Calculated properties

With HSE06 on r2SCAN+rVV10 geometries, we obtain for non-polar orthorhombic (Pbcn) HfO2 with Al on 6.25% of the cation sites, compensating vacancies on 1.56% of the O sites and uncompensated vacancies on 1.56% of the O sites (zero stress, one Hf30Al2O62 special quasirandom structure (SQS)) (remark: not checked against measurements) an energy relative to the polar Pca21 phase of 15.2 meV per formula unit.
Calculations on oxygen vacancy in amorphous In–Ga–Zn–O (In:Ga:Zn = 3:1:1) (averaged over the O sites of 2 In + 2 Zn type) with r²SCAN (remark: a learned potential made the glass; not checked against measurements) yield an energy relative to the average O site (charge +2) of -0.13 eV.
With ωB97M-V/C-PCM//B3LYP-D4, we obtain for the cleavage of the Si–Si bond in the Si cluster model SiF3-SiH3 by aqueous OH⁻ (explicit solvation by 3 further H2O, 1 mol dm⁻³ etchant, by an associative mechanism) (remark: this method missed its lab check) a Gibbs energy of the reactant complex relative to the separated reactants (25 °C) of 41.7 kJ/mol, a Gibbs energy of the first intermediate relative to the separated reactants (adduct, 25 °C) of 11.8 kJ/mol, a Gibbs energy of the second intermediate relative to the separated reactants (adduct, 25 °C) of -75.1 kJ/mol, a Gibbs energy of the third transition state relative to the separated reactants (Si-Si breaks, 25 °C) of -7.5 kJ/mol, a Gibbs energy of the third intermediate relative to the separated reactants (with the bond broken and a new group on the center, 25 °C) of -24.6 kJ/mol and a Gibbs energy of the fourth transition state relative to the separated reactants (2 H transfers, 25 °C) of -22.0 kJ/mol.
With r2SCAN+rVV10//rev-vdW-DF2, we obtain for beta-Si3N4 (remark: not checked against measurements; has imaginary modes) an energy of formation of -1.33 eV/atom. When it is measured, the formation enthalpy is -828 kJ/mol (powder, 298.15 K, fluorine combustion calorimetry).